Computed values

* GaAlN2 (P3m1, no. 156), (11-20) surface plane, 6.3 Å thick: HSE06@PBE valence band maximum below the vacuum level 6.75 eV
* AlNbO4 (Pnc2, no. 30), (010) surface plane, 4.6 Å thick: DFT-PBEsol valence band maximum below the vacuum level 8.75 eV
* NaNbO3 (R3c), (11-20) surface, 8.2 Å film: DFT-PBE valence band maximum below the vacuum level 6.54 eV
* Ge-I, (001) surface plane, 4.3 Å thick hydrogen-passivated film: RPBE valence band maximum below the vacuum level 5.41 eV
* LaLuN2 (P4/mmm, no. 123), (110) surface plane, 5.0 Å thick: DFT (LDA) valence band maximum below the vacuum level 2.55 eV
* PbSnS2 (R-3m), (11-20) surface, 4.2 Å film: DFT-PBE valence band maximum below the vacuum level 4.75 eV
* In2SeS, two-dimensional (2D) nanosheet: hybrid DFT (HSE06) (remark: doubtful) valence band maximum below the vacuum level 6.76 eV
* SnSSe (P3m1, no. 156), two-dimensional (2D) nanosheet, layer count 3: optB88-vdW (remark: doubtful) valence band maximum below the vacuum level 6.57 eV
* Cs2PdC2 (P-3m1), (11-20) surface, 11.5 Å film: DFT-PBE valence band maximum below the vacuum level 2.21 eV
* hexagonal diamond (C), (10-10) surface plane, 4.4 Å thick hydrogen-passivated film: DFT (r2SCAN) valence band maximum below the vacuum level 3.68 eV
* Sb4Se3Te3, two-dimensional (2D) nanosheet: DFT-PBE (remark: doubtful) valence band maximum below the vacuum level 4.49 eV
* Hf2TiS6 (C2/m), sheet, 1 layer: PBE+D3(BJ) valence band maximum below the vacuum level 6.12 eV
* HfO2 (Pbca, no. 61), (001) surface plane, 5.1 Å thick: DFT-PBEsol valence band maximum below the vacuum level 7.34 eV
* ZnS, thin film exposing the (10-10) face, thickness ≈ 13 Å: DFT-PBEsol valence band maximum below the vacuum level 6.10 eV
* CsCl-type CsI (Pm-3m, no. 221), (110) surface plane, 6.4 Å thick: hybrid DFT (HSE06) valence band maximum below the vacuum level 5.68 eV; vs measured: CsI (Pm-3m): ionisation energy 6.4 eV (photoemission threshold)
* Sn2GeSe6 (R-3), sheet, 1 layer: PBE+D3(BJ) valence band maximum below the vacuum level 5.81 eV
* zinc-blende SiGe (F-43m, no. 216), (110) surface plane, 5.9 Å thick hydrogen-passivated film: optB88-vdW valence band maximum below the vacuum level 4.84 eV
* α-alane (AlH3), (11-20) surface plane, 11.2 Å thick: PBE+D3 valence band maximum below the vacuum level 6.59 eV
* MgTa2O6 (P42/mnm), (100) surface, 9.5 Å film: DFT (LDA) valence band maximum below the vacuum level 8.39 eV
* CdF2, thin film exposing the (111) face, about 10 Å thick, with hydrogen in place of the outermost fluorine: HSE06@PBE valence band maximum below the vacuum level 6.41 eV
* α-PbO2-type SnO2 (Pbcn), (001) surface, 5.3 Å film: DFT (LDA) valence band maximum below the vacuum level 7.54 eV; vs measured: SnO2 (rutile, P42/mnm): ionisation energy 8.5 eV
* chalcopyrite AgGaS2 (I-42d, no. 122), (110) surface plane, 12.0 Å thick: DFT (r2SCAN) valence band maximum below the vacuum level 6.22 eV
* WMoS2Se2 (Pm), sheet, 2 layers: r²SCAN+D3(BJ) valence band maximum below the vacuum level 5.37 eV
* Ta2O5 (Cmmm, no. 65), (010) surface plane, 19.7 Å thick: DFT-PBE valence band maximum below the vacuum level 5.61 eV
* KBiS2 (R-3m, no. 166), (11-20) surface plane, 10.4 Å thick: PBEsol+D3(BJ) valence band maximum below the vacuum level 4.35 eV
* In2GaP2As (Imm2, no. 44), (010) surface plane, 6.2 Å thick: PBE+D3(BJ) valence band maximum below the vacuum level 5.01 eV
* MgCd2S3 (Imm2, no. 44), (010) surface plane, 6.1 Å thick: DFT-PBEsol valence band maximum below the vacuum level 6.15 eV
* YNbO4 (P2/c, no. 13), (001) surface plane, 10.5 Å thick: PBE0@PBE valence band maximum below the vacuum level 8.79 eV
* HfSSe (Cm, no. 8), two-dimensional (2D) nanosheet, layer count 2: HSE06@PBE valence band maximum below the vacuum level 6.14 eV
* BN, Si substituting for B in a sheet, x_Si = 6.25%: HSEsol (remark: doubtful) valence band maximum below the vacuum level 5.19 eV
* In4GaAlN6 (Cm), (010) surface, 10.2 Å film: PBE0@PBE valence band maximum below the vacuum level 6.31 eV
* rock-salt NaCl (Fm-3m), (110) surface, 7.9 Å film: r²SCAN+D3(BJ) valence band maximum below the vacuum level 6.63 eV; vs measured: NaCl (Fm-3m): ionisation energy 8.54 eV (photoelectric threshold)